First-principles data

Q: What does LAK, Reuss's bound, as under hydrostatic pressure give for dicalcium nitride in R-3m?
A: The bulk elastic modulus is 35 GPa.
As measured, Ca2N (R-3m) has a bulk modulus of 45 GPa (synchrotron powder XRD in a diamond-anvil cell at room temperature).

Q: What does B3LYP, Reuss's bound, as under hydrostatic pressure give for Cd2SiO4 in Fddd?
A: The bulk elastic modulus is 106 GPa.
In the lab, it shows a bulk modulus of 119.2 GPa (single crystal, 298 K, single-crystal X-ray diffraction in a diamond-anvil cell to 9.51 GPa).

Q: What does PET-MAD, Reuss's bound at 300 K, on a structure that the potential relaxed and DFT didn't give for Be4Si2O7(OH)2 in Cmc21?
A: The bulk elastic modulus is 68 GPa.
When it is measured, the bulk modulus is 70 GPa (bertrandite, single crystal, isothermal, static compression).

Q: What does RPBE give for ferrous metasilicate in Pbca?
A: The bulk elastic modulus is 84 GPa.
Experimentally, it has a bulk modulus of 100 GPa (orthoferrosilite).